1. Ba1 O3 Te1 (P21/m): r²SCAN electronic dielectric constant 3.72
2. F6 Mg1 Si1 (R-3): r²SCAN electronic dielectric constant 1.89, lowest zone-centre optical mode frequency 109 1/cm, highest phonon frequency at Γ with the non-analytical term correction 863 1/cm
3. KBeBO3 (P21): r²SCAN electronic dielectric constant 2.51
4. Li1 N1 O3 (R-3c): r²SCAN electronic dielectric constant 2.56, frequency of the lowest-lying optical mode 137 1/cm, highest phonon frequency at Γ with the non-analytical term correction 1501 1/cm, inverse effective dielectric constant (1/ε∞ − 1/ε_0) 0.244
5. beta-SbO2: r²SCAN electronic dielectric constant 4.83
6. KHCO3 (P1): r²SCAN electronic dielectric constant 2.14, lowest zone-centre optical mode frequency 81 1/cm, highest phonon frequency at Γ with the non-analytical term correction 3379 1/cm, average frequency ω_avg of the polar lattice vibrations 128 1/cm
7. LiMgPO4 (I-4): r²SCAN electronic dielectric constant 2.33, lowest zone-centre optical mode frequency 197 1/cm, highest phonon frequency at Γ with the non-analytical term correction 1132 1/cm
8. Al1 F4 K1 (Amm2): r²SCAN electronic dielectric constant 1.87, lowest zone-centre optical mode frequency 106 1/cm, highest phonon frequency at Γ with the non-analytical term correction 791 1/cm, average frequency ω_avg of the polar lattice vibrations 176 1/cm
9. I2 Na5 S4 Sb1 (Amm2): r²SCAN electronic dielectric constant 3.48
10. Al1 Na1 S4 Si1 (I-4): r²SCAN electronic dielectric constant 3.94, lowest zone-centre optical mode frequency 89 1/cm, highest phonon frequency at Γ with the non-analytical term correction 579 1/cm, average frequency ω_avg of the polar lattice vibrations 171 1/cm
11. Nd1 O4 Ta1 (Cmc21): r²SCAN electronic dielectric constant 4.63, lowest zone-centre optical mode frequency 61 1/cm, highest phonon frequency at Γ with the non-analytical term correction 855 1/cm, average frequency ω_avg of the polar lattice vibrations 103 1/cm [measured: Nd1 O4 Ta1 (M-type fergusonite, I2/a, C2/c): electronic permittivity 4.57 (ceramic, 300 K, infrared reflectivity fit)]
12. Ag1 Br1 O1 Pb1 (P4/nmm): r²SCAN electronic dielectric constant 5.69
13. InTiTaO6 (P42): r²SCAN electronic dielectric constant 5.39, lowest zone-centre optical mode frequency 28 1/cm, highest phonon frequency at Γ with the non-analytical term correction 837 1/cm, average frequency ω_avg of the polar lattice vibrations 209 1/cm
14. Te3O5F2 (P21): r²SCAN electronic dielectric constant 4.31
15. ordered Ba0.5Sr0.5HfO3 (Cmcm): r²SCAN electronic dielectric constant 4.21, lowest zone-centre optical mode frequency 41 1/cm, highest phonon frequency at Γ with the non-analytical term correction 818 1/cm, average frequency ω_avg of the polar lattice vibrations 127 1/cm
16. Li2 O6 Ti1 W1 (R3): HSE06 electronic dielectric constant 4.00, lowest zone-centre optical mode frequency 181 1/cm, highest phonon frequency at Γ with the non-analytical term correction 883 1/cm
17. ferroelectric LiNbO3 (R3c): r²SCAN electronic dielectric constant 4.90, lowest zone-centre optical mode frequency 156 1/cm, highest phonon frequency at Γ with the non-analytical term correction 889 1/cm, average frequency ω_avg of the polar lattice vibrations 201 1/cm [measured: electronic permittivity 4.5 (single crystal, at 1060 nm, square of refractive index at 1.06 um)]
18. Ca1 Li4 Sn4 Te7 (P21/m): r²SCAN electronic dielectric constant 14.10
19. Ge1 Pd1 S1 (Pca21): r²SCAN electronic dielectric constant 21.54
20. Bi2 Br4 Hg1 Se2 (P21/c): GGA-PBEsol electronic dielectric constant 7.51, lowest zone-centre optical mode frequency -16 1/cm, highest phonon frequency at Γ with the non-analytical term correction 241 1/cm
21. V2O5 (C2): r²SCAN electronic dielectric constant 6.87, frequency of the lowest-lying optical mode -149 1/cm, highest phonon frequency at Γ with the non-analytical term correction 1053 1/cm, highest principal index of refraction 2.64, largest principal component of the Born dynamical charge on vanadium 9.70 e [measured: V2O5 (Pmmn): electronic permittivity 4]
22. Cs1 I3 Zn1 (P-1): r²SCAN electronic dielectric constant 3.18, lowest zone-centre optical mode frequency 15 1/cm, highest phonon frequency at Γ with the non-analytical term correction 215 1/cm
23. Ca2AlVO6 (R-3): r²SCAN electronic dielectric constant 5.66, lowest zone-centre optical mode frequency 16 1/cm, highest phonon frequency at Γ with the non-analytical term correction 842 1/cm, average frequency ω_avg of the polar lattice vibrations 179 1/cm
24. 2H-YCuO2: HSE06 electronic dielectric constant 4.08, lowest zone-centre optical mode frequency 41 1/cm, highest phonon frequency at Γ with the non-analytical term correction 728 1/cm
25. Li1 O4 Re1 (I41/a): r²SCAN electronic dielectric constant 3.14, frequency of the lowest-lying optical mode 67 1/cm, highest phonon frequency at Γ with the non-analytical term correction 987 1/cm, in-phase vibration frequency of Li and its periodic replicas 190 1/cm
26. Na3 O4 V1 (P-43m): r²SCAN electronic dielectric constant 2.57, lowest zone-centre optical mode frequency 131 1/cm, highest phonon frequency at Γ with the non-analytical term correction 884 1/cm
27. Mg9Se8I2 (P-3m1): r²SCAN electronic dielectric constant 5.43
28. F6 La1 Li2 Rb1 (P4/mmm): r²SCAN electronic dielectric constant 2.46, lowest zone-centre optical mode frequency 59 1/cm, highest phonon frequency at Γ with the non-analytical term correction 529 1/cm, average frequency ω_avg of the polar lattice vibrations 74 1/cm
29. Ba2 F6 Sr1 (Immm): HSE06 electronic dielectric constant 2.17, frequency of the lowest-lying optical mode 83 1/cm, maximum vibrational wavenumber 352 1/cm
30. Cu1 La1 O1 S1 (P4/nmm): r²SCAN electronic dielectric constant 6.67, frequency of the lowest-lying optical mode 63 1/cm, highest phonon frequency at Γ with the non-analytical term correction 561 1/cm
31. F6 K1 Li1 Zr1 (F-43m): r²SCAN electronic dielectric constant 2.04, frequency of the lowest-lying optical mode 48 1/cm, highest phonon frequency at Γ with the non-analytical term correction 601 1/cm, inverse effective dielectric constant (1/ε∞ − 1/ε_0) 0.350
32. ordered In0.5Ga0.5S (P-1): r²SCAN electronic dielectric constant 7.41